Computed values

Q: What does DFT (r2SCAN) give for cubic cesium hexabromoplatinate(IV) (Cs2PtBr6) (Fm-3m) (keeping the Cs2NpBr6 lattice)?
A: The shear modulus (VRH average) is 4.25 GPa, the VRH Young's modulus is 10.13 GPa, the C11 is 10.49 GPa, the C12 is 2.97 GPa and the C44 is 4.62 GPa.

Task: estimate the DFT (r2SCAN) result for La2Cu2O5 (Pbam).
Answer: longest Cu–X distance (X = first-shell neighbor) 1.947 Å

Task: estimate the HSE06+D3(BJ) result for monoclinic S2Se4TaTi2 (Cm) (-1.5% (001) biaxial strain).
Answer: calculated energy gap 0.00 eV

Task: estimate the PET-OMAD-S (machine-learned potential) result for rhombohedral Al3In2N3P2 (R3m) ([0001] axis strained uniaxially by -3%).
Answer: energy difference ΔE with respect to the unstrained lattice 9.408 meV atom⁻¹ and uniaxial stress (tension positive) -6.489 GPa

Q: What does hybrid DFT (HSE06) give for tetragonal Ca4O10Zr3 (I4/mmm)?
A: The density is 4.135 g/cm3, the avg. NN distance rNN is 2.159 Å, the lattice parameter a is 4.103 Å, the cell length c is 28.33 Å and the Ca-site bond distance averaged over the first neighbor shell is 2.827 Å.

Q: What does AM05 give for rhombohedral Al2S5SeZn3 (R3)?
A: The calculated smallest direct gap is 2.343 eV.

Q: What does DFT (r2SCAN) give for Ba4Zr3S10 (I4/mmm) (+1.5% uniaxial strain along [110])?
A: The average volume per atom is 26.7 A^3/atom.

Task: estimate the revTPSS result for trigonal PtSn2TaTe8 (P3m1).
Answer: density of electronic states g(E) within roughly 0.4 eV on either side of the Fermi level 0.493 states/eV per atom

Task: estimate the DFT (r2SCAN) result for orthorhombic trichromium dicarbide (Cr3C2) (Cmcm) (+1% (001) biaxial strain).
Answer: average volume per atom 8.9 A^3/atom
In the lab, unstrained Cr3C2 (Pnma) shows a volume of 8.98 Å³/atom (diffraction).

Task: estimate the hybrid DFT (HSE06) result for orthorhombic ordered SnSe0.5Te0.5 (Pmn21).
Answer: calculated smallest direct gap 1.178 eV

Task: estimate the DFT (PBEsol) result for BiO2 (C2/c) (+1% biaxial strain in the (001) plane).
Answer: directionally averaged hole effective mass (harmonic mean) 1.779 m₀, energy difference ΔE with respect to the unstrained lattice 1.235 meV atom⁻¹ and average in-plane stress (tensile positive) 1.595 GPa

Q: What does hybrid DFT (HSE06) give for rhombohedral ordered Ta0.5Nb0.5Mo6 (R-3) (+0.75% (0001) biaxial strain)?
A: The density of electronic states g(E) within roughly 0.4 eV on either side of the Fermi level is 0.413 states/eV per atom.

Q: What does MS1 give for trigonal Mo3Se3Te5V (P3m1) (remark: doubtful: it includes the strain energy of another functional's geometry)?
A: The formation energy from the elements is -0.42 eV/atom.

Task: estimate the DFT (PBEsol) result for orthorhombic Ba3Ge2Si2 (Immm).
Answer: average volume per atom 28.2 A^3/atom

Task: estimate the DFT (r2SCAN) result for Ti6Nb3FeRu2 (Cmmm).
Answer: longest Ru–X distance (X = first-shell neighbor) 2.659 Å

Task: estimate the DFT (LDA) result for orthorhombic NbSe8W3 (Pmm2).
Answer: density of electronic states g(E) within roughly 0.4 eV on either side of the Fermi level 0.296 states/eV per atom

Q: What does DFT (r2SCAN) give for tetragonal Ag2Mn3 (I4/mmm)?
A: The average volume per atom is 16.3 A^3/atom.

Q: What does DFT (PBEsol) give for TaNb2W4Ru (R-3m) (remark: without LO-TO splitting)?
A: The highest Γ-point phonon frequency is 240 cm⁻¹.

Task: estimate the SevenNet-0 (machine-learned potential) result for trigonal Co6Ge4Ni (P3m1) (remark: without LO-TO splitting).
Answer: highest Γ-point phonon frequency 308 cm⁻¹

Task: estimate the DFT (PBEsol) result for tetragonal Cd2Pb3S5 (I4/mmm) (+0.75% (100) biaxial strain).
Answer: directionally averaged hole effective mass (harmonic mean) 0.215 m₀, energy difference ΔE with respect to the unstrained lattice 0.930 meV atom⁻¹ and average in-plane stress (tensile positive) 0.840 GPa

Task: estimate the SevenNet-0 (machine-learned potential) result for cubic nickelous oxide (NiO) (Fm-3m) (-0.8% (001) biaxial strain) (remark: not the ground state).
Answer: lowest zone-centre optic mode frequency (negative when imaginary) 234.9 cm⁻¹

Q: What does DFT (r2SCAN) give for Si6CSn4Ge (P1) (-1% biaxial strain in the (010) plane) (remark: doubtful: the gap is so narrow that the bands may be crossed or inverted)?
A: The calculated energy gap is 0.03 eV.

Q: What does DD-PBE0 give for tetragonal Br4CaK2 (I4/mmm)?
A: The calculated energy gap is 6.72 eV.

Q: What does SevenNet-l3i5 (machine-learned potential) give for Zr4GaCdC2 (P-6m2)?
A: The shear modulus (VRH average) is 49.74 GPa, the VRH Young's modulus is 128.5 GPa, the C11 is 175.0 GPa, the C12 is 72.11 GPa, the C13 is 66.52 GPa and the C33 is 165.0 GPa.